Computed values

In the lab, unstrained SrTiO3 (cubic perovskite, Pm-3m) shows a highest zone-centre phonon of 546.1 cm⁻¹ (single crystal, 300 K, FTIR reflectivity).
Q: What does PET-OMAD-S (machine-learned potential) give for cubic SrTiO3 in Pm-3m (+2% uniaxial strain along [001]) (remark: without LO-TO splitting)?
A: The highest Γ-point phonon frequency is 519 cm-1.

Q: What does r²SCAN give for ZnSnSeTe in Pm?
A: The E_form is -0.38 eV per atom.

Q: What does HSE give for NbScP2I2 in Pm?
A: The calculated band gap is 1.10 eV.

Q: What does HSEsol give for GaIn2N3 in Imm2?
A: The calculated band gap is 1.02 eV.

Experimentally, HfN (Fm-3m) has a shear modulus of 202 GPa (cubic), a Young's modulus of 464 GPa (NaCl type), a C11 of 679 GPa (rock salt) and a C12 of 119 GPa (rock salt).
Q: What does GGA-PBE give for rock-salt hafnium nitride in Fm-3m?
A: The DOS within ~0.2 eV of EF is 0.316 states/eV per atom, the average vF is 10.53 10⁵ m/s, the Hill shear modulus is 157.7 GPa, the E_Hill is 396.4 GPa, the C11 is 592.2 GPa and the C12 is 111.3 GPa.

Q: What does r2SCAN+SOC give for LiOsCa2O6 in Fm-3m (at 12 GPa)?
A: The DOS within ~0.2 eV of EF is 0.383 states/eV per atom.

Q: What does r²SCAN give for Tl2BiSbSe4 in C2/m?
A: The calculated band gap is 0.00 eV.

Task: estimate the GGA-PBEsol result for SrReSbBi in I4/mmm.
Answer: calculated density 9.693 g/cm3, mean distance to the closest neighbouring atom 2.961 angstrom, a 4.270 angstrom, c 22.72 angstrom and average of the 12 shortest interatomic distances from the Sr site 3.469 angstrom

Q: What does PET-OMat-S (machine-learned potential) give for Ni2MgO3 in P-3m1 (-3% biaxial strain in (0001), no Poisson relaxation)?
A: The lowest zone-centre optic mode frequency (negative when imaginary) is 175.9 cm-1.

In experiments on LaCuOSe (P4/nmm), the volume is 18.19 Å³/atom (diffraction).
Task: estimate the PET-OMAD-S+D3(BJ) (machine-learned potential) result for lanthanum copper oxyselenide (LaCuOSe) in P4/nmm (remark: doubtful: it relaxed to a cell whose proportions differ from the given one's by over 8%).
Answer: mean atomic volume 16.5 Å³ per atom

Experimentally, SiSe2 (phase not stated) has a formation enthalpy of -177.6 kJ/mol (single crystal, 298.15 K, fluorine combustion calorimetry).
Q: What does GGA-PBEsol give for SiSe2 in C2?
A: The E_form is -0.26 eV per atom.

Q: What does GGA-PBEsol give for MoTiN2 in P63/mmc (at the lattice parameters of WMoN2)?
A: The DOS within ~0.2 eV of EF is 0.363 states/eV per atom.

Task: estimate the PBE+rVV10L result for VTiO4 in Cmmm.
Answer: net magnetic moment μ 0.17 Bohr magnetons per atom

Task: estimate the GGA-PBE result for FeRu in Cmmm.
Answer: a 2.854 angstrom, lattice constant b 4.375 angstrom, c 4.231 angstrom, calculated density 9.863 g/cm3, mean distance to the closest neighbouring atom 2.552 angstrom and shortest Fe–X distance (X in the first shell) 2.552 angstrom

Task: estimate the PET-OMAD-S (machine-learned potential) result for TaTiN2 in I41/amd (remark: without LO-TO splitting).
Answer: highest Γ-point phonon frequency 582 cm-1

Task: estimate the PET-OMat-S (machine-learned potential) result for NbTaCN in P63mc.
Answer: E_form -0.82 eV per atom

Task: estimate the HSE06@PBE result for a 2D form of Sb2OTe2 (isotropic in-plane strain of +0.75%).
Answer: calculated band gap 1.57 eV

Task: estimate the GW (G0W0 from PBE) result for ordered Ga0.5Al0.5N in P3m1 (under 12 GPa pressure).
Answer: calculated band gap 4.79 eV

Task: estimate the PET-MAD-S 1.6 (machine-learned potential) result for HgPbS2 in P4/mmm.
Answer: mean atomic volume 24.1 Å³ per atom

Task: estimate the PET-OMat-S (machine-learned potential) result for WZrHfC in P-6m2 (uniaxial [0001] strain of -3%).
Answer: mean atomic volume 16.2 Å³ per atom

Q: What does MACE-MPA-0+D3(BJ) (machine-learned potential) give for Be3HgCdSe5 in Imm2 (uniaxial [100] strain of -2.4%)?
A: The E_strained − E_unstrained is 3.238 meV per atom and the tension-positive uniaxial stress is -2.119 GPa.

Q: What does PET-OMat-S (machine-learned potential) give for MnCdSeTe in P3m1?
A: The Hill shear modulus is 7.76 GPa, the E_Hill is 22.20 GPa, the C11 is 69.92 GPa, the C12 is 40.66 GPa, the C13 is 44.18 GPa and the C33 is 83.32 GPa.

Q: What does PET-OMAD-S (machine-learned potential) give for TaWAs4 in Cmmm?
A: The lowest zone-centre optic mode frequency (negative when imaginary) is 48.28 cm-1.

Task: estimate the LDA result for ordered MoS0.5SeTe0.5 in P3m1.
Answer: electron effective mass m* 0.57 m_e